When SrTiO3 in R-3, No. 148 (+3% biaxial strain in the (10-10) plane) is calculated with HSE06+BSE, the electron–hole binding energy of the lowest direct excitonic state is 1.011 eV, the lowest bright exciton energy is 4.268 eV and the n_BSE(589 nm) is 2.176. Experiment gives unstrained SrTiO3 (cubic, Pm-3m) a refractive index of 2.409 (at 589 nm, synthetic).

When ZrGe2O6 in P-31m, No. 162 (+2.25% shear strain between [11-20] and [0001]) is calculated with HSE06+BSE, the electron–hole binding energy of the lowest direct excitonic state is 0.616 eV, the lowest bright exciton energy is 4.872 eV and the n_BSE(589 nm) is 2.145.

We ran HSE06+BSE on Na4H2O2BrCl in Pm, No. 6 and found that its electron–hole binding energy of the lowest direct excitonic state is 0.811 eV, its lowest bright exciton energy is 4.228 eV and its n_BSE(589 nm) is 1.765.

When AlAsO4 in I-4, No. 82 is calculated with HSE06+BSE, the electron–hole binding energy of the lowest direct excitonic state is 1.904 eV, the lowest bright exciton energy is 5.492 eV and the n_BSE(589 nm) is 1.591. In experiments on AlAsO4 (trigonal, P3121), the refractive index is 1.596 (at 589.6 nm).

When LuScB2O6 in R-3 is calculated with HSE06+BSE (remark: doubtful), the electron–hole binding energy of the lowest direct excitonic state is 0.981 eV, the lowest bright exciton energy is 5.606 eV and the n_BSE(589 nm) is 1.916.

When cubic SrCl2 (+2.4% biaxial strain in the (111) plane, other dimensions held) is calculated with G0W0+BSE (remark: doubtful: the reference from which the result counts may be unsound), the electron–hole binding energy of the lowest direct excitonic state is 0.683 eV.

We ran HSE06+BSE on AlB4N5 in I-4m2 (-0.75% biaxial strain in the (001) plane) and found that its electron–hole binding energy of the lowest direct excitonic state is 0.385 eV and its n_BSE(589 nm) is 2.145.

When LaYTa2O8 in P2, No. 3 is calculated with HSE06+BSE (remark: doubtful), the electron–hole binding energy of the lowest direct excitonic state is 1.012 eV and the n_BSE(589 nm) is 2.177.

We ran HSE06+BSE on CsSrH2F in P4/mmm (+2% biaxial strain in the (001) plane) and found that its electron–hole binding energy of the lowest direct excitonic state is 0.774 eV, its lowest bright exciton energy is 3.048 eV and its n_BSE(589 nm) is 1.930.

We ran HSE06+BSE on SrMgTi2O6 in Fm-3m and found that its electron–hole binding energy of the lowest direct excitonic state is 0.422 eV and its n_BSE(589 nm) is 2.489.

When NaRa2O6Br in Fm-3m, No. 225 (-1.5% biaxial strain in the (001) plane) is calculated with HSE06+BSE, the electron–hole binding energy of the lowest direct excitonic state is 1.104 eV.

We ran G0W0+BSE on GaNbO4 in I-4 (+1% uniaxial strain along [110]) and found that its electron–hole binding energy of the lowest direct excitonic state is 2.542 eV, its lowest bright exciton energy is 5.254 eV and its n_BSE(589 nm) is 1.635.

We ran G0W0+BSE on Sr3Al2O6 in I4/mmm, No. 139 and found that its electron–hole binding energy of the lowest direct excitonic state is 0.876 eV and its n_BSE(589 nm) is 1.874. When Sr3Al2O6 (Pa-3) is measured, the refractive index is 1.728 (powder, at 589 nm, grain immersion).

We ran HSE06+BSE on LaSeO3F in P2_1/m, No. 11 (remark: doubtful) and found that its electron–hole binding energy of the lowest direct excitonic state is 1.604 eV, its lowest bright exciton energy is 4.295 eV and its n_BSE(589 nm) is 1.779.

We ran HSE06+BSE on KAlO2 in P-3m1, No. 164 and found that its electron–hole binding energy of the lowest direct excitonic state is 0.705 eV, its lowest bright exciton energy is 5.805 eV and its n_BSE(589 nm) is 1.783. As measured, KAlO2 (cubic, Fd-3m) has a refractive index of 1.603 (single crystal, at 589 nm).

When MgCN2 in R-3m is calculated with HSE06+BSE, the electron–hole binding energy of the lowest direct excitonic state is 1.508 eV and the n_BSE(589 nm) is 1.968.

We ran HSE06+BSE on C2H6Zn in P21/c (at 1 GPa) and found that its electron–hole binding energy of the lowest direct excitonic state is 1.220 eV, its lowest bright exciton energy is 4.851 eV and its n_BSE(589 nm) is 1.923.

We ran HSE06+BSE on InTaO4 in F-43m and found that its electron–hole binding energy of the lowest direct excitonic state is 1.614 eV, its lowest bright exciton energy is 4.534 eV and its n_BSE(589 nm) is 1.665.

When CsMgBiBr6 in P312 is calculated with HSE06+BSE, the electron–hole binding energy of the lowest direct excitonic state is 1.116 eV, the lowest bright exciton energy is 3.382 eV and the n_BSE(589 nm) is 2.121.

When γ-MgH2 in Pbcn (started as Pbcn) is calculated with HSE06+BSE, the electron–hole binding energy of the lowest direct excitonic state is 0.445 eV and the n_BSE(589 nm) is 2.133. As measured, MgH2 (alpha, rutile type, P42/mnm) has a refractive index of 1.95 (at 589.3 nm, in the basal plane, optical measurement).

When RbK2LaCl6 in R3, No. 146 is calculated with HSE06+BSE (remark: doubtful), the electron–hole binding energy of the lowest direct excitonic state is 2.358 eV, the lowest bright exciton energy is 5.140 eV and the n_BSE(589 nm) is 1.688.

When LiO in P4_2/mnm, No. 136 is calculated with HSE06+BSE, the electron–hole binding energy of the lowest direct excitonic state is 3.877 eV and the lowest bright exciton energy is 4.902 eV.

When CaSiTeO6 in P-6c2 (+3% uniaxial strain along [0001]) is calculated with HSE06+BSE, the electron–hole binding energy of the lowest direct excitonic state is 1.186 eV, the lowest bright exciton energy is 4.713 eV and the n_BSE(589 nm) is 1.884.

When BI3 in P63/m is calculated with HSE06+BSE, the electron–hole binding energy of the lowest direct excitonic state is 2.197 eV and the lowest bright exciton energy is 2.989 eV.

We ran HSE06+BSE on Cs2K3LiF6 in C2, No. 5 and found that its electron–hole binding energy of the lowest direct excitonic state is 1.553 eV, its lowest bright exciton energy is 5.725 eV and its n_BSE(589 nm) is 1.492.

We ran HSE06+BSE on Na3LuBr6 in R3 (remark: doubtful) and found that its electron–hole binding energy of the lowest direct excitonic state is 1.096 eV, its lowest bright exciton energy is 4.632 eV and its n_BSE(589 nm) is 1.929.

We ran HSE06+BSE on RbInF2Cl2 in P4/mmm, No. 123 and found that its electron–hole binding energy of the lowest direct excitonic state is 0.982 eV, its lowest bright exciton energy is 4.143 eV, its R at 589 nm is 7.397 % and its refractive index at a wavelength of 589 nm is 1.747.

When Ca2SnF8 in C2/m, No. 12 is calculated with HSE06+BSE, the electron–hole binding energy of the lowest direct excitonic state is 1.832 eV, the lowest bright exciton energy is 5.545 eV and the n_BSE(589 nm) is 1.544.

When TiGe2O6 in P-31m, No. 162 is calculated with HSE06+BSE, the electron–hole binding energy of the lowest direct excitonic state is 0.720 eV, the lowest bright exciton energy is 3.515 eV and the n_BSE(589 nm) is 2.321.

We ran HSE06+BSE on Si2CN4 in Aea2, No. 41 (-2.4% uniaxial strain along [100]) and found that its electron–hole binding energy of the lowest direct excitonic state is 1.405 eV and its n_BSE(589 nm) is 1.901.

When KY2F7 in Cmmm, No. 65 is calculated with HSE06+BSE, the electron–hole binding energy of the lowest direct excitonic state is 1.421 eV, the lowest bright exciton energy is 7.237 eV and the n_BSE(589 nm) is 1.528.

When HfN2O6F2 in P-3m1, No. 164 is calculated with HSE06+BSE, the electron–hole binding energy of the lowest direct excitonic state is 1.266 eV, the lowest bright exciton energy is 4.025 eV and the n_BSE(589 nm) is 1.832.